First-principles data

PBE gives WMoS6 in P4/mmm, No. 123 a cell volume per atom of 26 Å^3/atom.
PBE predicts that Al3PAs2 in P3m1, No. 156 has a theoretical minimum vertical band gap of 1.953 eV.
PBEsol gives SiSn in Pmm2, No. 25 a compression modulus of 60 GPa.
PBE gives RuIr3Si8 in C2/m (on the lattice of RuCo3Si8) an avg. NN distance rNN of 2.341 Å and a mean Ir-site bond distance (CN = 8) of 2.363 Å.
PET-OMat-S (machine-learned potential) gives CdZnSeTe in R3m, No. 160 (ε_biax = -1.2% in the (10-10) plane) (remark: without LO-TO splitting) a maximum zone-center phonon frequency (no LO-TO splitting) of 200 cm^-1.
GW (G0W0@PBE) gives zinc-blende cadmium sulfide in F-43m, No. 216 a theoretical energy gap of 1.9 eV. Experimentally, it has a band gap of 2.42 eV (sphalerite, 298 K).
MACE-MPA-0 (machine-learned potential) gives Cd2Sn2SeTe3 in P4/mmm, No. 123 a single-crystal elastic constant C44 of 14.51 GPa.
LDA predicts that wurtzite aluminum arsenide has a cell volume per atom of 22 Å^3/atom. Experiment gives AlAs (F-43m) a volume of 22.67 Å³/atom (diffraction).
PBE predicts that CsTlAs2F12 in P-1, No. 2 (ε_biax = -2.4% in the (001) plane) has a longest Tl bond length in the first coordination shell of 3.198 Å and an εzz (z normal to the (001) plane) of 2.339 %.
PBEsol gives NbTiSi4 in C2/m (-0.75% biaxial strain in the (001) plane) a D(E) averaged from about 0.4 eV below to about 0.4 eV above EF of 0.389 states/eV per atom, a strain-induced change in total energy of 1.083 meV/atom and an average in-plane stress (tensile positive) of -1.893 GPa.
PBEsol gives B20 nickel monosilicide a D(E) averaged from about 0.2 eV below to about 0.2 eV above EF of 0.333 states/eV per atom.
HSE06@PBE gives Li16Ta2N8O in R-3, No. 148 (ε_biax = +1.5% in the (0001) plane) a theoretical minimum vertical band gap of 4.527 eV.